formula	symmetry	case	experimental value	method	remark	result
Si₆C	R3m, no. 160	Ge_C (site 1 of 2), 1 of 8 replaced	-	DFT-HSE06	-	density of states within about 0.4 eV of the Fermi level 0.039 states/eV per atom
Y₈Sb₃Te₄	C2/m, no. 12	Se_Te (site 3 of 3), 1 of 8 replaced	-	DFT-r2SCAN	-	substitution energy -0.93 eV
Mg₂SnGeN₄	Pmn2₁, no. 31	In_Sn, 1 of 4 replaced	-	DFT-HSE06	-	substitution energy 2.03 eV
Mg₂Ga	P31c, no. 159	Si_Ga (9-fold site), 1 of 18 replaced	-	DFT-r2SCAN	doubtful: the cells may differ in a second way, such as a distortion that only some of them made, so their differences needn't come from the stated change	substitution energy 0.33 eV
Ir3Ni	P4/mmm	neutral Ni-on-Ir antisite (next to 12 Ir), 32-atom cell	-	DFT-HSE06	-	density of states within about 0.4 eV of the Fermi level 0.731 states/eV per atom
Zr3C2Sn	P63/mmc	Sc substituting for Zr (3-fold site), 1 in 18	-	r²SCAN+SOC	doubtful	substitution energy 0.04 eV
ordered GaP₀.₂As₀.₈	Imm2, no. 44	(100) facet, 6.0 Å thick layer	-	PBEsol+D3(BJ)	doubtful: it includes the strain energy of another functional's geometry	surface energy 1.08 J/m2
RuCo₄Ga₃	P4/mmm, no. 123	-	-	DFT-PBEsol	-	density of states within about 0.4 eV of the Fermi level 0.885 states/eV per atom; spin polarisation near the Fermi level 1.69 %; largest spin moment on one atom 0.454 μB
reidite (ZrSiO4)	I41/a	-	ZrSiO4 (I41/amd): band gap 7.1 eV (estimate from synchrotron-excited luminescence spectra)	DD-RSH-CAM	-	calculated widest gap near the Fermi level 7.503 eV; calculated gap between filled and empty levels 7.503 eV
In₄Al₃As₆Sb	Cm, no. 8	neutral V_As (site 3 of 6), 42-atom host supercell	-	DFT-PBEsol	doubtful	net spin moment of the cell 0.500 μB; largest spin moment on one atom 0.048 μB
Hf₂TiS₂Se₄	-	nanosheet	-	DFT-PBEsol	-	electron affinity 5.35 eV
Sc₅CO₅	C2/m, no. 12	(100) facet, 9.4 Å thick layer	-	HSEsol	-	calculated band gap 0.00 eV
CaRu₂BSi₂	P4/mmm, no. 123	-	-	rSCAN	-	density of states within about 0.4 eV of the Fermi level 0.308 states/eV per atom
SnGe3Si2N8	R-3m	neutral Sn vacancy, 56-atom cell	-	DFT-PBEsol	doubtful: the moment doesn't fit the electron count, so bands are partly filled on this k-mesh	net spin moment of the cell 3.408 μB; largest spin moment on one atom 0.308 μB
Na₂LiPSe₄	I-4, no. 82	(100) facet, 10.7 Å thick layer	-	HISS	-	ionization energy 6.48 eV
CsCuBr3	I4/mmm	-	-	DFT (LDA)	-	formation energy -1.34 eV/atom
BaInP	Pnma, no. 62	Se_P, 1 of 8 replaced	-	DFT-HSE06	-	density of states within about 0.4 eV of the Fermi level 0.213 states/eV per atom
Ti₄Au₄AlTl₃	P-43m, no. 215	-	-	DFT-HSE06	-	volume 20.5 Å³/atom
Ti3In	Pm-3n	neutral In vacancy, 32-atom cell, Ti-rich	-	DFT-PBEsol	-	formation energy 2.88 eV
Sr₂OsH₆	Fm-3m, no. 225	(110) facet, 10.7 Å thick layer	-	AM05	doubtful: it includes the strain energy of another functional's geometry	surface energy 0.75 J/m2
BaCoSe₂O₈	R-3, no. 148	-	-	PBEsol+DMFT	-	largest lasting moment of a d shell in the paramagnet 2.863 μB; largest instantaneous moment of a d shell 2.890 μB
BaSiF₆	Fm-3m, no. 225	(110) facet, 9.0 Å thick layer	-	DFT-r2SCAN	-	ionization energy 7.57 eV
Hf2Zr2VS10	C2/m	neutral S interstitial, 30-atom cell	-	rVV10	-	density of states within about 0.4 eV of the Fermi level 0.208 states/eV per atom; spin polarisation near the Fermi level 71.95 %; net spin moment of the cell 2 μB; largest spin moment on one atom 1.255 μB
Ti₃Ni₃Ge₂Si	P-62m, no. 189	(10-10) facet, 10.7 Å thick layer	-	DFT (LDA)	-	work function 3.74 eV